DFT results

Compound, Space group, Method, Magnetic moment per atom [μB/atom], observed
Th6Mn23-type Zr6Fe23, -, r2SCAN, 1.7, -
YInO3, #148, r2SCAN, 0.0, -
pyrochlore Y2Mn2O7, -, r²SCAN+U+rVV10, 0.5, "saturation moment per atom = 0.4818 μB (powder, 5 K, magnetization versus field)"
Pd2AgBi, #51, r²SCAN+rVV10, 0.0, -
Mg2Ga2SeS4, #156, r²SCAN+rVV10, 0.0, -
CuGe64, #166, PBEsol, 0.0, -
ZrPtZn5, #123, r2SCAN, 0.0, -
LaIn4, Cmmm, r2SCAN, 0.0, -
La4Al2O, I4/mmm, r2SCAN, 0.0, -
YNiAg, Pmma, r2SCAN, 0.0, -
CaHf(BO3)2, #148, HSE06, 0.0, -
hcp Tc, #194, r²SCAN+rVV10, 0.0, -